First-principles data

Q: What does a model fitted to full electron-phonon transport (PBEsol, on bands fitted to HSE06's, with spin-orbit coupling) give for Mg2SnSiP4 (space group I-4)?
A: The maximum n-type power factor (direction-averaged, from a model fitted to full matrix elements) is 11 μW/(cm K²).

Task: estimate the DFT (r2SCAN) result for a (0001)-oriented surface of In2BP3O12 (space group P6_3/m).
Answer: ionisation energy 7.48 eV

Q: What does HSEsol give for Ag2BeSiTe4 (space group I-42m)?
A: The computed lowest direct bandgap is 0.95 eV, the computed band gap in the presence of spin-orbit coupling is 0.58 eV, the ρ is 5.81 g/cm3 and the formation energy with respect to competing phases is 61 meV per atom.

Q: What does r2SCAN+U give for Na2Mn(SO4)2 (space group C2/c)?
A: The rigidity modulus is 27 GPa and the Young's modulus (Y) is 68 GPa.

Q: What does DFT (r2SCAN) give for HfTiCu (space group P4/nmm)?
A: The atomic volume is 16.8 Å³ per atom.

Task: estimate the r2SCAN+rVV10 result for CuHg2Te3 (space group Imm2).
Answer: ρ 7.63 g/cm3, formation energy with respect to competing phases 20 meV per atom, cohesive energy 2.28 eV atom⁻¹ and electronic DOS g(E_F) 0.44 per eV per atom

Q: What does hybrid DFT (HSE06) give for Y3Sb5O12 (space group I-43m)?
A: The computed band-gap energy is 4.24 eV.

Q: What does DFT (r2SCAN) give for a (101)-oriented surface of Na2TiGeO5 (space group P4/nmm)?
A: The specific surface energy is 0.72 J m⁻².

Q: What does DFT (r2SCAN) give for NbSn (space group P213)?
A: The atomic volume is 20.2 Å³ per atom.

Task: estimate the DFT (r2SCAN) result for Na3Pt4Ge4 (space group I-43m).
Answer: r2SCAN electron-phonon resistivity at 300 K in the lowest-resistivity direction 27.36 μΩ-cm

Task: estimate the evGW0 result for HgBeS2 (space group I-42d).
Answer: computed band-gap energy 2.92 eV

Task: estimate the hybrid DFT (HSE06) result for BaYCuTe3 (space group Cmcm).
Answer: atomic volume 31.5 Å³ per atom
Measurements on it find a volume of 30.44 Å³/atom (diffraction).

Task: estimate the HSE06, with r2SCAN's spin-orbit correction and a shift set by hand result for MgGeAs2 (space group I-42d) (wavelength: 940, thickness: 600, diameter: 5, bias: 1.2, gap: HSE06, bands: hse06, shift: -0.18) (remark: with an input set by hand).
Answer: computed photodiode band gap 1.28 eV

Q: What does hybrid DFT (HSE06) give for CaNb4O10 (space group P1) (temperature: 300)?
A: The largest principal value of the lattice thermal conductivity tensor at 300 K (HSE06, phonon BTE) is 3.57 W m-1 K-1, the isotopically pure mean κ_L at 300 K (HSE06, BTE) is 3.21 W m-1 K-1, the four-phonon scattering rate normalized to the total rate for heat-carrying phonons at 300 K (BTE at the HSE06 level) is 11.6 %, the κ-weighted median phonon MFP (HSE06, BTE, 300 K) is 17.3 nm, the a-axis lattice thermal conductivity at 300 K (BTE, HSE06) is 3.40 W m-1 K-1 and the lattice thermal conductivity along the b axis at 300 K from the Boltzmann transport equation with HSE06 is 3.53 W m-1 K-1.

Task: estimate the r2SCAN+rVV10, from the Fermi surface result for HfTa2Te6 (space group C2/m).
Answer: mean plasma frequency 2.01 eV

Q: What does DFT (r2SCAN) give for Zr5In2C3 (space group R-3m)?
A: The E_f is -0.88 eV atom⁻¹.